## V3W (space group #123)
HSE06 results
V/N: 13.7 Å^3/atom

## Hf3Pt2 (space group P-3m1)
AM05 results
remark: without LO-TO splitting
top zone-centre optical mode: 140 1/cm

## ZrHfZn (space group #107)
PET-MAD-S 1.6 (machine-learned potential) results
V/N: 19.9 Å^3/atom

## BeMg3SeTeS2 (space group Cm), -1.6% uniaxial strain along [010]
r²SCAN results
strain-induced change in total energy: 1.220 meV per atom
uniaxial stress σ (positive in tension): -1.045 GPa

## wurtzite GaP (space group #186), +1.5% biaxial strain in the (10-10) plane
LDA results
theoretical band-gap energy: 1.12 eV
observed: GaP (wurtzite, P63mc): band gap 2.13 eV (nanostructure, 4 K)

## ScGa2AlN4 (space group P3m1), -4.5% biaxial strain in the (0001) plane, other dimensions held
OFR2 results
theoretical band-gap energy: 2.63 eV

## ordered CsZnAs0.5Sb0.5 (space group #187)
PBE0 results
theoretical minimum direct band gap: 1.018 eV

## reidite-type HfSiO4, +1.2% biaxial strain in the (110) plane
r²SCAN results
V/N: 9.9 Å^3/atom
observed: unstrained HfSiO4 (I41/amd): volume 10.73 Å³/atom (diffraction)

## Ca3IrAl3Si2 (space group #189)
MACE-MPA-0 (machine-learned potential) results
formation energy from the elements: -0.58 eV/atom

## V6PtAl (space group #200)
r²SCAN+SOC results
formation energy from the elements: -0.37 eV/atom

## LuCoPO (space group P4/nmm), -0.75% biaxial strain in the (001) plane
r²SCAN+rVV10 results
mean density of states in a window of roughly ±0.2 eV centred on EF: 0.224 states/eV per atom
spin polarisation in the vicinity of the Fermi level: 37.27 %
largest on-site spin moment: 0.517 μ_B
strain-induced change in total energy: 1.330 meV per atom
mean in-plane normal stress in the tension-positive convention: -2.070 GPa

## BaPt3 (space group #166), -4.5% uniaxial strain along [11-20], other dimensions held
HSE06 results
lowest Γ-point phonon frequency excluding acoustic modes (imaginary reported as negative): 30.04 1/cm